Calculated properties

compound & space group & system & measured & method & computed bandgap [eV] \\
\hline
SnSi$_2$O$_6$ & C222, No. 21 & ε$_{biax}$ = +2.4% in the (001) plane & - & DFT (LDA) & 3.20 \\
Bi$_7$O$_5$F$_{11}$ & C2, No. 5 & - & band gap = 4.05 eV (UV-vis diffuse reflectance) & DFT-r2SCAN & 4.45 \\
CaAuAs & P-6m2 & - & - & mBEEF & 0.00 \\
Ca$_3$Mg$_2$Li$_2$P$_4$ & P$\bar{3}$m1, No. 164 & - & - & WC & 1.12 \\
Pd$_2$AgCu$_2$In & P$\bar{6}$m2, No. 187 & - & - & MS2 & 0.00 \\
SnMoS$_4$ & Pmma, No. 51 & - & - & MS2 & 0.00 \\
VMo$_3$B$_4$ & Pm, No. 6 & - & - & DFT-r2SCAN & 0.00 \\
Cu$_2$CdSiSe$_2$Te$_2$ & C2, No. 5 & -3% strain along the [001] axis, no transverse cell relaxation & - & DFT-HSE06 & 1.48 \\